| Compound | Symmetry | Case | Functional | Remark | Result | measured |
|---|---|---|---|---|---|---|
| rhombohedral calcium titanium oxide (CaTiO$_3$) | R$\bar{3}$ | - | AM05 | - | mean electronic relative permittivity 4.743; long-wavelength refractive index (mean over directions) 2.178; birefringence (extraordinary less ordinary index) -0.251 | CaTiO3 (Pnma): electronic permittivity 5.7 (single crystal, infrared reflectivity fit); CaTiO3 (perovskite, Pnma): refractive index 2.34 (mean index); CaTiO3 (perovskite, orthorhombic, Pnma): size of the birefringence 0.002 (single crystal, at 589 nm) |
| hexagonal MoSTe | P$\bar{6}$m2 | - | r²SCAN+rVV10 | - | volume 22 Å³ per atom | - |
| trigonal hafnium molybdenum oxide (HfMo$_2$O$_8$) | P$\bar{3}$m1 | - | SevenNet-l3i5+D3(BJ) (machine-learned potential) | doubtful: the cell is unstable against strain in DFT | elastic constant C11 56.56 GPa; elastic constant C12 118.2 GPa; elastic constant C13 22.71 GPa; elastic constant C33 18.76 GPa; elastic constant C44 -28.36 GPa | - |
| monoclinic Lu$_2$SiO$_5$ | C2/c | - | HSE06 | - | theoretical smallest direct gap 6.452 eV | Lu2SiO5 (monoclinic C2/c): optical gap 6.26 eV (single crystal, 298 K, Ce-doped, unoriented plate, linear extrapolation of absorption edge, optical transmission) |
| RbNaAsH | P3m1 | - | HSE06 | - | theoretical band gap 1.5 eV | - |
| trigonal Mn$_5$HgS$_2$Te$_4$ | P3m1 | - | PET-OMat-S (machine-learned potential) | not the ground state | formation energy -0.2 eV per atom | - |
| tetragonal W$_2$GeSi$_3$ | P4mm | - | PBEsol | - | density of states within about 0.2 eV of the Fermi level 0.116 states/eV per atom; shear modulus (Hill average) 186.5 GPa; Young's modulus (Hill average) 436.6 GPa; Drude plasma energy (mean over directions) 2.780 eV; Drude plasma energy (in the basal plane) 2.608 eV; Drude plasma energy (along c) 3.095 eV | - |
| tetragonal molybdenum silicide (MoSi$_2$) | P4/mmm | cell parameters taken from MoAl$_2$ | PBEsol+DMFT | - | largest lasting moment of a d shell in the paramagnet 0.110 μB; largest instantaneous moment of a d shell 1.728 μB; mass enhancement of the quasiparticles 1.075 | - |
| TaNbC2 | P-6m2 | - | HSE06 | - | volume 13 Å³ per atom | - |
| hexagonal Zr-Ni-Al compound ZrNi$_2$Al | P6$_3$/mmc | - | PBEsol | - | volume 14 Å³ per atom | - |
| cubic NbCo$_2$Sn | - | - | PBEsol | - | density of states within about 0.2 eV of the Fermi level 1.242 states/eV per atom; mean Fermi velocity 1.616 10⁵ m/s; spin polarisation near the Fermi level -61.63 %; largest spin moment on one atom 0.803 μB | - |
| orthorhombic scandium hafnium carbide (Sc$_2$HfC$_2$) | Immm | - | OFR2 | - | density of states within about 0.2 eV of the Fermi level 0.362 states/eV per atom | - |
| Hf2S4Br3Cl | P1 | - | HSE06+D3 | - | mean distance from Cl to its 2 nearest neighbours 2.583 Å | - |
| monoclinic mercury zinc selenide (HgZn$_2$Se$_3$) | Cc | - | HSE06 | - | theoretical band gap 1.4 eV | - |
| rhombohedral NaBiSTe | R3m | - | HSE06 | - | theoretical band gap 2.0 eV | - |
| orthorhombic KNaMgSiS$_4$ | I222 | - | AM05 | - | mean electron effective mass 0.30 electron masses | - |